fcc Ni was studied in DFT (LDA), where its total magnetic moment per atom equals 0.6 μ_B/atom. In the lab, it shows a saturation moment per atom of 0.606 μB (extrapolated to 0 K).
Within DFT (PBEsol), ScIn2AlO6 (R3) (+2% uniaxial strain along [0001]) (remark: doubtful) is found to have a direction-averaged hole mass mh (harmonic mean) of 2.096 m0.
Within DFT (PBE), hexagonal NiZr₂As₂ (P6₃/mmc) is found to have a total magnetic moment per atom of 0.0 μ_B/atom.
orthorhombic Cu₂SiP₂Cl₂ (Fmm2) was studied in DFT (LDA), where its calculated E_gap equals 0.3 eV.
Within rev-vdW-DF2, rhombohedral GeSb₂S₄ (R3m) ((0001) plane strained biaxially by +1.5%) (remark: doubtful: the gap is so narrow that the bands may be inverted) is found to have a direction-averaged hole mass mh (harmonic mean) of 0.350 m0.
Within DFT (PBEsol), orthorhombic ordered Hf₀.₇₅Zr₀.₂₅O₂ (Pmm2) ((100) plane strained biaxially by +2.25%) is found to have a direction-averaged hole mass mh (harmonic mean) of 1.211 m0 and a mean in-plane stress σ∥ (positive = tensile) of 5.995 GPa.
tetragonal LaTeF (P4/nmm) was studied in PET-MAD-S 1.6 (machine-learned potential), where its cell volume per atom equals 24 Å3/atom.
Sn4S7Se (R3m) (+2.4% uniaxial strain along [11-20]) was studied in PET-OMat-S (machine-learned potential), where its cell volume per atom equals 25 Å3/atom.
Within PET-OMat-S (machine-learned potential), CuGaS2 (P3m1) (-2% biaxial strain in the (0001) plane) is found to have an E(ε) − E(0) of 7.002 meV/atom and a mean in-plane stress σ∥ (positive = tensile) of -2.958 GPa.
Within DFT (PBEsol), monoclinic AgSbSSe (P2₁/m) is found to have a cell volume per atom of 21 Å3/atom.
tetragonal Co₄Eu₂Si₃Ge (P4mm) was studied in PBE+U, where its a equals 3.950 Å and its c-axis lattice parameter equals 10.42 Å.
Within DFT (PBEsol), rhombohedral BaTiO3 (R3m) (+1% biaxial strain in the (0001) plane) is found to have a calculated E_gap of 2.4 eV. In experiments on unstrained BaTiO3 (perovskite, P4mm), the band gap is 3.3 eV (approximate).
tetragonal Al₈Cu₂NiTi (P422) (+2.4% biaxial strain parallel to (110), zero out-of-plane strain) was studied in EAM (force field), where its E(ε) − E(0) equals 8.805 meV/atom and its mean in-plane stress σ∥ (positive = tensile) equals 3.381 GPa.
Within HSE06@PBE, In2GaAlS6 (Cm) is found to have a calculated E_gap of 1.9 eV.
Within SCAN, hexagonal RuFe₇ (P6̄m2) (at 16 GPa) is found to have a calculated E_gap of 0.0 eV.
Within MACE-MPA-0 (machine-learned potential), L12 MnPd3 (Pm-3m) is found to have a formation energy per atom of -0.3 eV/atom.
tetragonal NbZrBa₂O₆ (P4/mmm) was studied in DFT (r2SCAN), where its electronic density of states near the Fermi level (within about 0.2 eV) equals 0.234 states/eV per atom.
rhombohedral ordered Hg₀.₅Cd₀.₅Te (R3m) was studied in MACE-MPA-0 (machine-learned potential), where its relative energy vs. P4̄m2 ordering equals -1.242 meV/atom.
FeCo9 (P-6m2) (at 1.5 GPa) was studied in EAM (force field), where its cell volume per atom equals 11 Å3/atom.
Within DFT (PBEsol), rhombohedral NbBSi₂ (R3m) ((0001) plane strained biaxially by +3%) is found to have an a of 3.212 Å, a c-axis lattice parameter of 18.96 Å, a volumetric mass density of 4.701 g/cm3, a mean nearest-neighbour distance of 2.307 Å, a shortest Nb–X distance (X in the first shell) of 2.325 Å and a largest Nb–ligand distance in the first coordination shell of 2.731 Å.
Within DFT (PBE), TaNi3GeSi3 (Pm) (+1.5% biaxial strain in the (001) plane) is found to have a cell volume per atom of 14 Å3/atom.
Within PET-OMAD-S (machine-learned potential), tetragonal LiO (P4₂/mmc) (remark: without LO-TO splitting) is found to have a highest phonon wavenumber at q = 0 (without LO–TO splitting) of 627 cm-1. Experimentally, LiO (P63/mmc) has a highest zone-centre phonon of 790 cm⁻¹ (powder, Raman).
Within DFT (PBEsol), LaTiTaNbO8 (P2) is found to have a formation energy per atom of -3.0 eV/atom.
Within DFT (PBE), a two-dimensional (2D) nanosheet of NbSeSCl₂ is found to have a calculated min. direct gap of 1.464 eV.